DFT results

When bcc Rb is calculated with B3LYP (remark: from a calculation that gave no moduli), the C11 is 2.5 GPa, the C12 is 2.5 GPa, the C13 is 2.5 GPa, the C33 is 2.5 GPa, the C44 is 1.1 GPa and the C66 is 1.1 GPa. When it is measured, the C11 is 3.42 GPa (6 K), the C12 is 2.5 GPa (bcc, 298 K) and the C44 is 1.71 GPa (cubic, single crystal, 170 K). When bcc Cs is calculated with optB86b-vdW (remark: from a calculation that gave no moduli), the C11 is 2.5 GPa, the C12 is 2.1 GPa, the C13 is 2.1 GPa, the C33 is 2.5 GPa, the C44 is 1.6 GPa and the C66 is 1.6 GPa. As measured, it has a C11 of 2.47 GPa (bcc), a C12 of 2.06 GPa (cubic, single crystal, 78 K) and a C44 of 1.44 GPa (bcc, single crystal, 280 K). We ran B3LYP on rhombohedral GeTe (remark: it relaxed far from the starting structure; from a calculation that gave no moduli) and found that its C11 is 29.0 GPa, its C12 is 6.1 GPa, its C13 is 0.1 GPa, its C33 is 0.1 GPa, its C44 is 0.1 GPa and its C66 is 11.5 GPa.